First-principles data

With rev-vdW-DF2, we obtain for tetragonal Hf$_{2}$InNb$_{2}$ [I4/mmm, tetragonal] a density of states within about 0.4 eV of the Fermi energy of 0.866 states/eV per atom.

Calculations on TlGa3O4Cl4 [Fmm2] with rVV10 yield an orientationally averaged effective hole mass (harmonic average) of 1.950 m0 and a Γ-point frequency of the computational cell's topmost phonon branch of 672.1 cm-1.

With PET-MAD-S 1.6+D3(BJ) (machine-learned potential), we obtain for Ba2Ag2SeTeCl2 [P4mm] a formation energy of -1.74 eV per atom.

Calculations on monoclinic Br$_{5}$Li$_{3}$Tl$_{2}$ [C2/m, monoclinic] with optB88-vdW yield a calculated E$_{gap}$ of 3.08 eV.

Calculations on monoclinic In$_{2}$O$_{7}$Ti$_{2}$ [C2/m, monoclinic] (-3% biaxial strain in the (001) plane) with DFT (PBEsol) yield a calculated minimum vertical band gap of 3.170 eV.

Calculations on monoclinic Cu$_{2}$GeS$_{2}$Se$_{2}$Sr [C2, monoclinic] with r²SCAN+rVV10 yield a calculated minimum vertical band gap of 1.101 eV.

Calculations on B3AlP3Sb [Cm] with DFT (PBEsol) yield a compression modulus of 122 GPa.

Calculations on rhombohedral H$_{6}$IrLa [R-3m, rhombohedral] with DFT (PBEsol) yield an orientationally averaged effective hole mass (harmonic average) of 0.424 m0, an isotropic shear modulus μ (Hill approximation) of 48.86 GPa, an E$_{VRH}$ of 120.4 GPa, an elastic stiffness c11 of 156.3 GPa and an elastic stiffness c12 of 40.95 GPa.

Calculations on tetragonal AgGaHg$_{2}$Te$_{4}$ [I-42m, tetragonal] (+2.4% biaxial strain in the (001) plane) with DFT-LDA yield a calculated E$_{gap}$ of 0.00 eV.

Calculations on monoclinic AlGaSc$_{6}$Si$_{4}$ [C2/m, monoclinic] (-1.6% biaxial strain in the (001) plane) with r2SCAN meta-GGA yield a unit-cell parameter a of 5.509 Å, a b of 14.09 Å, a c-axis length of 5.621 Å, a density ρ of 3.647 g/cm3, a nearest-neighbor distance averaged over all atoms of 2.699 Å and a shortest Al–neighbor distance in the first coordination shell of 2.665 Å.

With DFT-LDA, we obtain for monoclinic BeBrI$_{3}$Na$_{2}$ [Cm, monoclinic] a calculated E$_{gap}$ of 3.48 eV.

Calculations on Ca2Al3GaTe8 [Pm] with optB88-vdW yield a calculated E$_{gap}$ of 1.01 eV.

Calculations on rhombohedral AuCTaTi [R3m, rhombohedral] with TM yield a volume per atom of 14.1 A^3/atom.

Calculations on orthorhombic CdCu$_{2}$GeS$_{2}$Se$_{2}$ [Fmm2, orthorhombic] (-2.4% biaxial strain in the (001) plane) with SCAN+rVV10 yield a strain energy per atom of 7.398 meV/atom and a mean in-plane stress σ$_{∥}$ (positive = tensile) of -2.164 GPa.

Calculations on C15 Co$_{2}$Nb [Fd-3m, cubic] with r²SCAN+SOC yield a density of states within about 0.2 eV of the Fermi energy of 1.474 states/eV per atom.

With DFT (PBEsol), we obtain for orthorhombic Al$_{2}$BGaSb$_{4}$ [Amm2, orthorhombic] a volume per atom of 26.1 A^3/atom.

Calculations on ScIn3O6 [Pmn21] with vdW-DF2 (remark: doubtful) yield an orientationally averaged effective hole mass (harmonic average) of 2.706 m0.

With DFT (PBEsol), we obtain for Zr5Al2 [C2/m] (at 6 GPa) a calculated E$_{gap}$ of 0.00 eV.

With r2SCAN meta-GGA, we obtain for monoclinic AuPdZn [Cm, monoclinic] (-2.25% biaxial strain in the (001) plane, other dimensions held) (remark: without LO-TO splitting) a highest phonon wavenumber at q = 0 (without LO–TO splitting) of 211 cm-1.

Calculations on MoGeSi [C2/c] with PET-OMat-S (machine-learned potential) (remark: without LO-TO splitting) yield a highest phonon wavenumber at q = 0 (without LO–TO splitting) of 383 cm-1.

Calculations on trigonal Ag$_{2}$CaSe$_{2}$ [P-3m1, trigonal] with r2SCAN meta-GGA yield a unit-cell parameter a of 4.333 Å, a c-axis length of 7.120 Å, a density ρ of 5.935 g/cm3 and a nearest-neighbor distance averaged over all atoms of 2.795 Å.

With DFT-LDA, we obtain for trigonal AgAlS$_{2}$ [P3m1, trigonal] (-1.6% biaxial strain in the (11-20) plane) a calculated minimum vertical band gap of 1.843 eV. In the lab, unstrained AgAlS2 (I-42d) shows a band gap of 3.19 eV (single crystal, 300 K, thermoreflectance).

Calculations on TiNiCuIn [F-43m] with DFT (PBEsol) yield a volume per atom of 14.1 A^3/atom.

Calculations on monoclinic Br$_{3}$Cl$_{2}$Tl$_{5}$ [C2/m, monoclinic] with DFT (PBEsol) (remark: doubtful) yield an orientationally averaged effective hole mass (harmonic average) of 0.376 m0.

Calculations on rhombohedral Ge$_{3}$Si$_{2}$ [R-3m, rhombohedral] with DFT (PBEsol) yield a volume per atom of 21.6 A^3/atom.

Calculations on monoclinic NbPt [P2/m, monoclinic] (on the lattice of NbCu) with HSE06 hybrid DFT yield a lowest Γ-point phonon frequency excluding acoustic modes (imaginary reported as negative) of 98.14 cm-1.

With LDA (VWN), we obtain for tetragonal IrRuSc$_{2}$ [P4/mmm, tetragonal] (remark: doubtful: it includes the strain energy of another functional's geometry) a ScIr–ScRu mixing energy (Pm-3m endmembers as reference) of -41.10 meV/atom.

With r2SCAN meta-GGA, we obtain for orthorhombic InLaSi [Pmmm, orthorhombic] a formation energy of -0.61 eV per atom.

Calculations on tetragonal AgCu$_{2}$Hf$_{3}$ [P4/mmm, tetragonal] with DFT (PBEsol) yield a formation energy of -0.05 eV per atom.

Calculations on orthorhombic GePt$_{3}$Si$_{2}$Zr$_{3}$ [Imm2, orthorhombic] with DFT (PBEsol) yield a calculated E$_{gap}$ of 1.33 eV.

Calculations on Ca2IrInN [P4/mmm] with r2SCAN meta-GGA yield a unit-cell parameter a of 5.104 Å, a c-axis length of 3.808 Å, a density ρ of 6.715 g/cm3, a nearest-neighbor distance averaged over all atoms of 2.419 Å and a mean bond length at the In site for 8-fold coordination of 3.184 Å.

With DFT-LDA, we obtain for tetragonal As$_{2}$HgLi$_{2}$Mg [P-4m2, tetragonal] a volume per atom of 19.3 A^3/atom.